The (100) face of ordered MoSi0.5Ge0.5 (P2_1) (14.8 Å film) was studied in DFT-PBEsol, where its density of states within about 0.2 eV of the Fermi level equals 0.700 states/eV per atom. Within MACE-MPA-0 (machine-learned potential), a neutral In-on-Zn antisite in ZnIn2GeO6 (R-3) (40-atom cell, from the pure elements) is found to have a defect formation energy of -0.06 eV. Within DFT-PBE, the (11-20) face of ordered KBa1.5Sr1.5 (R3m) (7.1 Å film) is found to have a work function of 2.36 eV. The Bi_S defect in hexagonal CdS (1 in 18) was studied in DFT-PBEsol, where its lattice constant a equals 4.139 Å, its lattice constant c equals 6.810 Å, its mean distance from the doped site to its 4 nearest neighbours equals 2.797 Å and its change in volume per atom equals 2.233 %. Within DFT-PBEsol, B3 CTi is found to have a lattice constant a of 4.687 Å, a density of 3.863 g/cm³, a mean distance to the nearest neighbour of 2.029 Å and a mean distance from Ti to its 4 nearest neighbours of 2.029 Å. When CTi (Fm-3m) is measured, the density is 4.94 g/cm³ (theoretical density). Within vdW-DF-cx, ordered Sn0.25Ge0.75O2 (Immm) (remark: doubtful: it includes the strain energy of another functional's geometry) is found to have an energy of formation of -1.78 eV per atom. The (010) face of Al2AsInSb2 (Cm) (6.6 Å film) was studied in DFT-PBE, where its calculated smallest direct gap equals 0.616 eV. Within DFT-PBE, As2Ir2La (P4/nmm) is found to have a lattice constant a of 4.327 Å, a lattice constant c of 10.14 Å, a density of 11.78 g/cm³, a mean distance to the nearest neighbour of 2.650 Å and a shortest distance between two atoms of 2.461 Å. The neutral Mg_Si defect in chalcopyrite As2MgSi (32-atom cell, from the pure elements) was studied in SCAN (remark: doubtful: it includes the strain energy of another functional's geometry), where its defect formation energy equals 1.29 eV. Within rev-vdW-DF2, a sheet of InGaSSe (R3m) (3 layers) (remark: doubtful) is found to have an electron affinity of 4.48 eV. The (010) face of HfS3Sn (Pnma) (5.5 Å film) was studied in hybrid DFT (HSE06), where its ionization potential equals 6.28 eV. Within DFT (LDA), a neutral Al interstitial in Al5BP6 (Cm) (36-atom cell) is found to have a calculated widest gap near the Fermi level of 0.322 eV and a calculated gap between filled and empty levels of 0.000 eV. The (100) face of O2Ti(B) (C2/m) (11.6 Å film) was studied in DFT-PBEsol (remark: doubtful: the cell's symmetry or starting geometry may have kept it from a lower structure), where its surface energy equals 1.54 J/m². Measurements on TiO2 (rutile, P42/mnm) find a mean surface energy of 2.2 J/m² (surface enthalpy). The neutral V_K defect (12-fold site) in K3NbO8 (I-42m) (24-atom cell) was studied in r²SCAN+rVV10, where its net spin moment of the cell equals 1 μB and its largest spin moment on one atom equals 0.112 μB. Within DFT-PBE, corundum-type In2O3 (R-3c) is found to have a volume of 13.2 Å³ per atom. As measured, it has a volume of 12.61 Å³/atom (diffraction). Within DFT (LDA), the (110) face of chalcopyrite CuInSe2 (I-42d) (4.1 Å film) is found to have a calculated smallest direct gap of 1.273 eV. Measurements on bulk CuInSe2 (chalcopyrite, I-42d) find a band gap of 1.0 eV (298 K). The Ga_Zn defect in ordered Hg0.5Zn0.5S (P3m1) (1 in 9) was studied in MACE-MPA-0 (machine-learned potential), where its substitution energy equals 0.36 eV. The (11-20) face of CuFeOSe (P3m1) (7.0 Å film) was studied in DFT (r2SCAN) (remark: not the ground state), where its net moment equals 1.00 μB per atom. Within PBE+D3(BJ), a 2D sheet of BN is found to have an electron affinity of 1.15 eV. Within DFT-PBEsol, C3NbTa2 (P-3m1) is found to have a density of states within about 0.4 eV of the Fermi level of 0.339 states/eV per atom. Within HSE06@PBE, a 2D sheet of Bi3SbTe6 (Pm) (2 layers) is found to have an electron affinity of 4.24 eV. Within PBE+D4, the neutral V_Mg defect (site 3 of 4) in MgS (P6_3mc) (64-atom cell) is found to have a calculated widest gap near the Fermi level of 2.575 eV and a calculated gap between filled and empty levels of 0.338 eV. Within RPBE, TaNbN2 (P321) (remark: doubtful: it includes the strain energy of another functional's geometry) is found to have an energy of mixing from TaN and NbN in the P-62m structure of -2.462 meV/atom. Within MS2, the Se_I defect in CaH12I2O6 (P321) (1 in 4) is found to have a net spin moment of the cell of 1 μB and a largest spin moment on one atom of 0.488 μB. Within DFT-PBEsol, the (0001) face of phenacite-type Ge3N4 (4.6 Å film) is found to have an ionization potential of 6.14 eV. Within PBE+D3(BJ), Ge2SiTe2Zn (R3m) is found to have a lattice constant a of 4.057 Å, a lattice constant c of 32.98 Å, a density of 5.235 g/cm³, a mean distance to the nearest neighbour of 2.498 Å and a mean spacing of the layers of 10.99 Å. Within DFT-PBE, the (11-20) face of OZn (9.9 Å film) is found to have a mean distance to the nearest neighbour of 1.947 Å, a distance between the film's outermost nuclei of 8.222 Å and a shortest distance between two atoms of 1.882 Å. Within r²SCAN+rVV10, AuCu3Sn4 (P-3m1) is found to have a density of states within about 0.4 eV of the Fermi level of 0.293 states/eV per atom. The (100) face of ordered Ge0.5Si0.5O2 (Pmn2_1) (8.3 Å film) was studied in DFT (r2SCAN), where its calculated smallest direct gap equals 1.749 eV. The (010) surface of PtNiCu2 (C2/m) (5.3 Å film) was studied in DFT-PBEsol, where its density of states within about 0.2 eV of the Fermi level equals 1.346 states/eV per atom. Within DFT (LDA), GaInO3 (R3c) is found to have a volume of 10.7 Å³ per atom. In the lab, GaInO3 (P63/mmc) shows a volume of 11.42 Å³/atom (diffraction). Within AM05, the (001) surface of Sr2AgO4 (I4/mmm) (18.7 Å film) (remark: doubtful: the reference from which the result counts may be unsound) is found to have a surface energy of 0.72 J/m².